{"compound": "B1 calcium monotelluride", "method": "vdW-DF3-opt2", "unit cell dimension a [Å]": 6.322, "experiment": "a = 6.35 Å (NaCl type, 298 K)"}
{"compound": "gadolinium silver germanide (GdAgGe)", "space_group": "P-62m, no. 189", "method": "B3LYP", "average volume per atom [A^3/atom]": 22.2, "experiment": "volume = 20.92 Å³/atom (diffraction)"}
{"compound": "pyrite-type osmium ditelluride", "method": "r2SCAN0", "average volume per atom [A^3/atom]": 21.7, "experiment": "volume = 21.81 Å³/atom (diffraction)"}
{"compound": "barium gadolinium indium telluride (Ba2GdInTe5)", "space_group": "Cmc2_1, no. 36", "method": "r2SCANh", "average volume per atom [A^3/atom]": 37.4, "experiment": "volume = 35.32 Å³/atom (153 K, diffraction)"}
{"compound": "fluorite calcium difluoride", "method": "HSE06+D3", "Debye temperature [K]": 517, "experiment": "Debye temperature = 514 K (single crystal, from elastic constants, low-temperature single-crystal elastic constants)"}
{"compound": "FeSi-type osmium monosilicide", "space_group": "P2_13, no. 198", "method": "r2SCAN+D4", "average volume per atom [A^3/atom]": 13.3, "experiment": "volume = 13.22 Å³/atom (diffraction)"}
{"compound": "spinel zinc gallium oxide", "method": "GGA-PBEsol", "effective isotropic shear modulus μ [GPa]": 81.9, "Young's modulus (isotropic average) [GPa]": 214, "ν_iso": 0.309, "C11 [GPa]": 257, "C12 [GPa]": 152, "C13 [GPa]": 152, "experiment": "Young's modulus = 227 GPa (polycrystal)"}
{"compound": "Ba2SmInSe5", "space_group": "Cmc21", "method": "r2SCAN0", "remark": "4f levels left out", "computed band gap [eV]": 2.98}
{"compound": "Pd2ZrIn", "space_group": "Fm-3m", "method": "DFT-LDA", "average volume per atom [A^3/atom]": 17.0}
{"compound": "MgFe2O4", "space_group": "Imma", "method": "BEEF-vdW", "average volume per atom [A^3/atom]": 10.8, "experiment": "MgFe2O4 (P4122): volume = 9.98 Å³/atom (diffraction)"}
{"compound": "Mo2BC", "space_group": "Cmcm", "method": "GGA-PBE", "ΔH_f [eV per atom]": -0.27}
{"compound": "Pb2Nb2O3(SeO3)4", "space_group": "C2/c", "system": "on the r2SCAN structure", "method": "G₀W₀@r2SCAN", "computed band gap [eV]": 4.60, "experiment": "Pb2Nb2O3(SeO3)4 (monoclinic): band gap = 3.15 eV"}
{"compound": "ThCr2Si2-type Pd2LaAs2", "method": "revPBE+D3", "P-wave velocity [km s⁻¹]": 4.54, "transverse sound velocity [km s⁻¹]": 2.31, "Debye temperature [K]": 289, "experiment": "Debye temperature = 261 K (ThCr2Si2 type, collapsed tetragonal, calorimetric)"}
{"compound": "tetragonal trinickel phosphide", "method": "HSE", "C33 [GPa]": 309, "C44 [GPa]": 77.6, "C66 [GPa]": 83.0}
{"compound": "chromium difluoride (CrF2)", "space_group": "P2_1/c, no. 14", "method": "LAK", "local spin moment on Cr [μB]": 3.12, "experiment": "ordered moment = 3.96 μB (for Cr, 4.2 K)"}
{"compound": "triniobium octabromide (Nb3Br8)", "space_group": "R-3m, no. 166", "method": "PBE0", "computed smallest direct band-gap energy E_g,dir [eV]": 2.00, "experiment": "optical gap = 0.37 eV (layer-dimerized low-temperature phase, single crystal, FTIR transmission spectroscopy)"}